DFT results

DFT (PBEsol) gives W4VN5 in I4/m (at 1.5 GPa) (remark: doubtful) a magnetic moment per atom of 0.2 μ_B/atom.

optB88-vdW predicts that orthorhombic ScInGaN3 in Imm2, orthorhombic has a wavenumber of the lowest-lying optical phonon at the Brillouin zone centre (negative if imaginary) of 109.2 cm-1.

WC gives orthorhombic CaCl2 in Pnnm, orthorhombic (remark: without LO-TO splitting) a highest Γ-point phonon frequency of 246 cm-1.

PBE+rVV10L+U predicts that tetragonal Pb2HfTiO6 in P4/mmm, tetragonal has a hole effective mass (harmonic mean over directions) of 0.464 m0.

PBE0@PBE gives trigonal WMoS2Te2 in P3m1, trigonal (+1.5% (0001) biaxial strain, out-of-plane dimension fixed) a computed E_g of 1.1 eV.

PBE+D3 gives rhombohedral SrSnO3 in R-3, rhombohedral an atomic volume of 15 A^3/atom. In the lab, SrSnO3 (Pnma) shows a volume of 13.07 Å³/atom (diffraction).

HSE06@PBE predicts that rhombohedral YGaAl2O6 in R32, rhombohedral has a computed E_g of 4.2 eV.

MACE-MPA-0 (machine-learned potential) gives monoclinic Cd2Sn4S3Se3 in P2/m, monoclinic an atomic volume of 25 A^3/atom.